DFT results

According to DD-RSH-CAM with spin-orbit coupling, ZnV$_2$O$_6$ in Cmce, #64 has a theoretical E$_g$ of 5.60 eV. In experiments on ZnV2O6 (C2/m), the band gap is 2.09 eV (powder, diffuse reflectance).
According to HSE06 hybrid DFT, MgIr$_2$O$_4$ in Fd$\bar{3}$m, #227 has a theoretical E$_g$ of 2.92 eV.
According to HSE06+D3, BaIn2SiSeS5 in P31 has a theoretical E$_g$ of 3.11 eV.
At the DFT (PBEsol) level, Ta3AuSnC2 in P2/m shows a theoretical E$_g$ of 0.00 eV.
At the DD-r2SCANH with spin-orbit coupling level, alpha-LiGaO$_2$ shows a theoretical E$_g$ of 7.60 eV. Experimentally, LiGaO2 (Pna21) has a band gap of 5.2 eV.
According to r2SCAN+U+rVV10, ordered W$_{0.6}$Mo$_{0.4}$O$_3$ in P2$_1$/m, #11 has a theoretical E$_g$ of 1.91 eV.
According to r2SCAN meta-GGA, Ca$_4$Si$_3$B$_{21}$ in Cmmm, #65 has a theoretical E$_g$ of 0.00 eV.
At the HSE06 hybrid DFT level, Sn4SF6 in R3 shows a theoretical E$_g$ of 3.31 eV.
According to GW (G0W0@r2SCAN), SrCa$_2$O$_3$ in P$\bar{3}$m1, #164 (start: r²SCAN) has a theoretical E$_g$ of 6.01 eV.
At the r2SCAN+rVV10 level, NaLi$_{13}$Cu$_7$Sn$_7$ in R3m, #160 shows a theoretical E$_g$ of 0.00 eV.
At the HSE06 hybrid DFT level, Pm$_2$O$_3$ in C2/m, #12 (remark: 4f levels left out) shows a theoretical E$_g$ of 5.20 eV.
At the HSE06 hybrid DFT level, Ag$_7$Al$_7$TcHF$_{32}$ in P1, #1 shows a theoretical E$_g$ of 2.84 eV.
According to HSE06 hybrid DFT, ordered Li$_3$Sb$_{0.5}$As$_{0.5}$ in I4$_1$/amd, #141 has a theoretical E$_g$ of 1.40 eV.
At the HSE06 hybrid DFT level, FeSbO$_4$ in P2/c, #13 shows a theoretical E$_g$ of 3.67 eV.
At the HSE06 hybrid DFT level, Cd14SnTe16 in I-42m shows a theoretical E$_g$ of 1.01 eV.
At the r2SCAN meta-GGA level, KSnIBr$_2$ in Pnma, #62 shows a theoretical E$_g$ of 1.39 eV.
According to HSEsol, AgIn23Sb8S48 in Pm has a theoretical E$_g$ of 1.88 eV.
At the r2SCAN meta-GGA level, LaY$_2$In$_3$O$_9$ in P6$_3$cm, #185 shows a theoretical E$_g$ of 2.66 eV.
According to HSE06 hybrid DFT, Li2H4TeO6 in C2/m has a theoretical E$_g$ of 5.22 eV.
At the HSE06 hybrid DFT level, ThPa$_3$V$_5$Si$_3$O$_{28}$ in P1, #1 shows a theoretical E$_g$ of 4.15 eV.
According to HSE06 hybrid DFT, RbTaTeO$_6$ in P2/c, #13 has a theoretical E$_g$ of 4.17 eV.
At the HSEsol level, Mg6Cd6Sn12BiP23 in P1 shows a theoretical E$_g$ of 1.48 eV.
According to r2SCAN meta-GGA, B₂Hg₂Ir₄Pr in P6/mmm (remark: 4f levels left out) has a theoretical E$_g$ of 0.00 eV.
At the HSE06 hybrid DFT level, SrSi4O9 in Ima2 shows a theoretical E$_g$ of 6.40 eV.